Task: estimate the DFT (r2SCAN) result for Mg6As (space group P-3, trigonal).
Answer: heat of formation -0.19 eV per atom

Task: estimate the r²SCAN+rVV10 result for Mg3O2Se (space group Cmcm).
Answer: heat of formation -2.43 eV per atom

Task: estimate the DFT (r2SCAN) result for Sr2NiPd6 (space group R-3m).
Answer: heat of formation -0.38 eV per atom

Q: What does DFT (r2SCAN) give for YBeVO4 (space group P21/m, monoclinic)?
A: The heat of formation is -3.07 eV per atom.

Q: What does DFT (r2SCAN) give for Al2Ge2O7 (space group P-1, triclinic)?
A: The heat of formation is -2.47 eV per atom.

Task: estimate the DFT (r2SCAN) result for double perovskite Nd2MgIrO6.
Answer: heat of formation -2.73 eV per atom

Task: estimate the DFT (PBEsol) result for Ti3Mo (space group Immm).
Answer: heat of formation -0.06 eV per atom

Q: What does DFT (r2SCAN) give for ThC (space group P63/mmc, hexagonal)?
A: The heat of formation is -0.34 eV per atom.
When ThC (Fm-3m) is measured, the formation enthalpy is -123.8 kJ/mol, or -0.6418 eV/atom (298 K, standard enthalpy of formation).

Task: estimate the DFT (r2SCAN) result for HfMn (space group Pm-3m).
Answer: heat of formation 0.00 eV per atom

Task: estimate the DFT (r2SCAN) result for LaTiCuSi (space group Pmmm, orthorhombic) (spin-restricted).
Answer: heat of formation -0.51 eV per atom

Q: What does DFT (r2SCAN) give for Zr5FeAu2 (space group Fmmm)?
A: The heat of formation is -0.27 eV per atom.

Task: estimate the hybrid DFT (HSE06) result for NiSc3O6 (space group P-1, triclinic).
Answer: heat of formation -3.04 eV per atom

Q: What does r²SCAN+rVV10 give for BiCuInSe4 (space group P-3m1)?
A: The heat of formation is -0.40 eV per atom.

Task: estimate the r²SCAN+rVV10 result for AlTiSe3 (space group P21/m).
Answer: heat of formation -1.15 eV per atom

Task: estimate the r²SCAN+rVV10 result for VTe2 (space group P-1, triclinic).
Answer: heat of formation -0.38 eV per atom

Task: estimate the r²SCAN+rVV10 result for PbAu2O5 (space group P-1).
Answer: heat of formation -0.37 eV per atom

Task: estimate the DFT (PBEsol) result for FeSi2P3 (space group Imm2, orthorhombic).
Answer: heat of formation -0.16 eV per atom

Q: What does DFT (r2SCAN) give for Co3WN5 (space group P3m1, trigonal)?
A: The heat of formation is -0.03 eV per atom.

Task: estimate the r²SCAN+rVV10 result for ZnSnSb2 (space group P-4m2).
Answer: heat of formation -0.08 eV per atom

Q: What does DFT (r2SCAN) give for Ca5CAs2 (space group P21/m)?
A: The heat of formation is -0.84 eV per atom.

Q: What does DFT (r2SCAN) give for HfZn (space group Pm-3m, cubic)?
A: The heat of formation is -0.23 eV per atom.

Task: estimate the r²SCAN+rVV10 result for ZnInTe (space group I4/mmm, tetragonal).
Answer: heat of formation -0.10 eV per atom

Task: estimate the DFT (r2SCAN) result for Ho2(SO4)3 (space group Pbcn).
Answer: heat of formation -2.34 eV per atom

Q: What does hybrid DFT (HSE06) give for K4FeTe3 (space group P21/m, monoclinic)?
A: The heat of formation is -0.99 eV per atom.